Computed values

LDA predicts that cadmium zinc telluride (CdZn3Te4) (space group P-4m2) (-1.6% biaxial strain in the (001) plane) has a total energy per atom referenced to zero strain of 2.739 meV per atom and an average in-plane stress (tensile positive) of -0.950 GPa.

r2SCAN+D3(BJ)-ATM predicts that Zn2CdSSe2 (space group Cm) (+3% uniaxial strain along [100]) has an ε_∞ (isotropic average) of 6.200 and a n_∞ (orientational average) of 2.490.

r2SCAN predicts that La2AsBi (space group R-3m) has a cell volume per atom of 33.2 A^3/atom.

PBEsol gives Al3InP2As2 (space group Amm2) (+3.6% uniaxial strain along [100]) a cell volume per atom of 23.2 A^3/atom.

r2SCAN+rVV10 gives silver magnesium aluminum oxide (AgMg2AlO4) (space group I-42m) a cell volume per atom of 12.1 A^3/atom.

r2SCAN gives L12 Pt3Mn a cell volume per atom of 14.9 A^3/atom. When it is measured, the volume is 14.80 Å³/atom (diffraction).

LDA gives MgTiN2 (space group R-3m) a cell volume per atom of 9.5 A^3/atom.

PBEsol gives AgPbBr3 (space group Pm) (-1.2% biaxial strain in the (001) plane) a total energy per atom referenced to zero strain of 0.777 meV per atom and an average in-plane stress (tensile positive) of -0.359 GPa.